Computed values

| crystal | symmetry | case | method | result | expt. |
|---|---|---|---|---|---|
| Sc2In2AlN5 | #160 | - | HSE06+BSE | n(589 nm) with excitonic effects 2.811 | - |
| VZn2Ga | #123 | - | DFT-PBEsol | wavenumber of the lowest-lying optical phonon at the Brillouin zone centre (negative if imaginary) 159.8 cm-1; e-ph resistivity at 300 K (I ∥ ab) 7.945 micro-ohm cm; phonon-limited resistivity along the c axis at 300 K 8.703 micro-ohm cm; electron-phonon coupling strength λ 0.109; average distance an electron travels between collisions at 300 K 21.21 nm | - |
| Ag2CdSnTe3Se | #8 | - | DFT-r2SCAN | Ag-site bond length averaged over the 4 nearest neighbours 2.748 angstrom | - |
| Ag2ZnSiO4 | #7 | ε_[001] = +1%, uniaxial | DFT-HSE06 | unit-cell parameter a 5.472 angstrom; unit-cell parameter b 5.516 angstrom; c 8.901 angstrom; theoretical density 5.861 g/cm³; ⟨dNN⟩ 1.857 angstrom; shortest O–X distance (X in the first shell) 1.633 angstrom | Ag2ZnSiO4 (Pc): a = 5.42 Å (powder X-ray diffraction, on the paper's own axes) |
| Ag2HgSnS2TeSe | P1 | - | MACE-MPA-0 (machine-learned potential) | wavenumber of the lowest-lying optical phonon at the Brillouin zone centre (negative if imaginary) 23.01 cm-1 | - |
| titanium(IV) oxide(B) | - | - | Buckingham (force field) | cell volume per atom 11.9 Å³/atom | TiO2 (P42/mnm): volume 10.38 Å³/atom (diffraction) |
| BaCa2Ag | #123 | - | DFT-r2SCAN | DOS within ~0.2 eV of EF 1.008 states/eV per atom; mean Fermi velocity ⟨vF⟩ 3.203 10⁵ m/s; orientationally averaged unscreened plasma frequency 3.319 eV; basal-plane Drude plasma energy ħω_p 3.393 eV; ħω_p,c 3.165 eV; orientationally averaged ρλ figure of merit 20.33 10⁻¹⁶ Ω m² | - |
| MnSnS4 | #10 | - | r2SCAN+rVV10 | shortest Sn–X distance (X in the first shell) 2.538 angstrom; maximum distance from Sn to its first-shell neighbors 2.548 angstrom | - |